Calculated properties

rMS-RPBEl gives Cs₂FeBrF₆ in I4/mmm (-1.2% uniaxial strain parallel to [110]) a net magnetic moment μ of 0.30 μ_B/atom.

BLYP predicts that Rh₇Li in Fm3̄m has a near-Fermi-level density of states (DOS, window half-width ≈ 0.2 eV) of 1.319 states/eV per atom.

hybrid DFT (HSE06) predicts that NaNi2In2 in C2/m has a B_0 of 56 GPa.

DFT-PBEsol gives BaOsF₆ in R3̄m (remark: without LO-TO splitting) a highest Γ-point phonon frequency of 621 1/cm.

DFT (r2SCAN) predicts that FeRhPdMn in I4̄m2 (P = 3 GPa) (remark: doubtful: it relaxed to a cell whose proportions differ from the given one's by over 8%) has a net magnetic moment μ of 0.10 μ_B/atom.

r2SCAN+D3(BJ)-ATM gives C₂H₆Te₆ in P2₁/c an E_form of 0.45 eV/atom.

DFT-PBEsol predicts that TiO₂ in P6₃/mmc has an atomic volume of 24.2 Å³/atom. When TiO2 (P42/mnm) is measured, the volume is 10.41 Å³/atom (diffraction).

DFT (r2SCAN) gives WCoNi₆ in P4/mmm an E_form of 0.01 eV/atom.

r2SCAN+D3(BJ) gives Hf2PtS6 in P-3m1 a C13 of 12.42 GPa, a C33 of 36.54 GPa, a C44 of 12.94 GPa and a Poisson's ratio ν_H in the Hill approximation of 0.218.

DFT (r2SCAN) gives Mo₄GaGeC₂ in P6̄m2 (-4.5% [0001] uniaxial strain, lateral dimensions fixed) an avg. NN distance r_NN of 2.238 angstrom, a shortest Ge–neighbor distance in the first coordination shell of 2.614 angstrom and a distance from germanium to the furthest atom in its first coordination sphere of 2.614 angstrom.

SevenNet-l3i5 (machine-learned potential) gives Sn2Ge5Se3Te4 in Cm (remark: without LO-TO splitting) a highest Γ-point phonon frequency of 169 1/cm.

spline MEAM (force field) gives bcc Ta an atomic volume of 18.4 Å³/atom. Experimentally, it has a volume of 18.06 Å³/atom (diffraction).